formula & space group & system & functional & remark & result & observed \\
\hline
InRu$_{3}$Ta$_{8}$ & No. 123 & - & MACE-MPA-0 (machine-learned potential) & - & C$_{44}$ 78.54 GPa; ν (Hill average) 0.386; longitudinal sound velocity v$_{l}$ (polycrystalline) 4.364 km s⁻¹; transverse sound velocity v$_{t}$ of the polycrystalline aggregate 1.879 km s⁻¹; Debye temperature from elastic constants 243.9 K & - \\
Bi$_{2}$Si$_{3}$O$_{9}$ & No. 176 & -2.4% strain applied along the [1-100] axis & HSE06 & - & computed direct band gap 4.988 eV & - \\
NiSe$_{2}$ & No. 186 & - & HSE06+D3(BJ) & - & cell volume per atom 17.4 A^3/atom & NiSe2 (Pa-3): volume = 17.65 Å³/atom (diffraction) \\
C$_{6}$H$_{8}$N$_{2}$O$_{2}$ & No. 14 & - & r2SCAN+D3(BJ) & doubtful: the cell may not be fully relaxed & effective mass of electrons 2.60 m0 & - \\
NiGdSi & No. 109 & - & HSE06 & - & formation energy from the elements -0.77 eV atom⁻¹ & - \\
GeH2Br2 & C2/m & on the lattice of GeH2Cl2 & MS2 & - & computed bandgap 2.72 eV & - \\
NbSe & No. 194 & using the NbS cell parameters & PBEsol & - & C$_{13}$ 261.6 GPa; C$_{33}$ 513.2 GPa; C$_{44}$ 263.5 GPa; ν (Hill average) 0.316; longitudinal sound velocity v$_{l}$ (polycrystalline) 6.959 km s⁻¹; transverse sound velocity v$_{t}$ of the polycrystalline aggregate 3.607 km s⁻¹ & - \\
Li$_{3}$Ge & No. 225 & - & SCAN+rVV10 & - & electronic DOS in a window of about ±0.2 eV centered on the Fermi energy 0.316 states/eV per atom; average band velocity magnitude at E$_{F}$ 7.905 10⁵ m/s & - \\
TaGeW$_{2}$Si$_{2}$ & No. 38 & at p = 20 GPa & PET-OMat-S (machine-learned potential) & - & cell volume per atom 14.1 A^3/atom & - \\
Ag$_{5}$ZrMg$_{4}$ & No. 123 & - & SevenNet-0 (machine-learned potential) & - & cell volume per atom 19.0 A^3/atom & - \\
Hf2NbGeO8 & Cmmm & - & r2SCAN & - & formation energy from the elements -3.07 eV atom⁻¹ & - \\
ordered GaAs$_{0.5}$Sb$_{0.5}$ & No. 160 & biaxial ε$_{∥}$ = -1%, (10-10) plane & PBEsol & - & electronic DOS in a window of about ±0.2 eV centered on the Fermi energy 0.032 states/eV per atom; total energy per atom referenced to zero strain 2.056 meV atom⁻¹; average in-plane stress (σ$_{xx}$ + σ$_{yy}$)/2 (tensile > 0) -1.212 GPa & - \\
PdZrGe & No. 186 & - & PBEsol & - & bulk modulus 150 GPa & - \\
CdO & No. 160 & - & PET-OMat-S (machine-learned potential) & - & cell volume per atom 17.1 A^3/atom & CdO (Fm-3m): volume = 12.94 Å³/atom (diffraction) \\
RuMnBr$_{6}$ & No. 12 & using the CuRuBr$_{6}$ cell parameters & HSE06 & - & magnetization M 0.87 Bohr magnetons per atom & - \\
Rb2LiAsF6 & Fm-3m & - & DD-RSH-CAM & - & computed bandgap 8.58 eV & - \\
Zn$_{2}$TlKP$_{2}$ & No. 164 & - & r2SCAN & - & effective mass of electrons 0.36 m0 & - \\
W$_{2}$BiNaSe$_{8}$ & No. 12 & - & HSE06 & - & cell volume per atom 26.8 A^3/atom & - \\
MgGaInSe$_{4}$ & No. 160 & - & SCAN+rVV10 & - & computed direct band gap 0.219 eV & - \\
Cu$_{4}$MnS$_{5}$ & No. 82 & - & LDA & doubtful: it includes the strain energy of another functional's geometry & formation energy from the elements -0.31 eV atom⁻¹ & - \\
Ga$_{6}$As$_{3}$P$_{2}$Sb & No. 8 & +2% strain applied along the [001] axis & HSE06 & - & computed direct band gap 0.933 eV; median optical transition energy 3.893 eV & - \\
KTlCl2 & R-3m & - & LDA & - & computed direct band gap 3.297 eV & - \\
TiCa$_{4}$SiO$_{8}$ & No. 65 & - & mBEEF & - & computed direct band gap 3.276 eV & - \\
Zr6SnBi2 & P-62m & - & HSE06 & - & C$_{33}$ 159.4 GPa; C$_{44}$ 56.20 GPa; ν (Hill average) 0.308; longitudinal sound velocity v$_{l}$ (polycrystalline) 4.566 km s⁻¹; transverse sound velocity v$_{t}$ of the polycrystalline aggregate 2.406 km s⁻¹; Debye temperature from elastic constants 280.1 K & - \\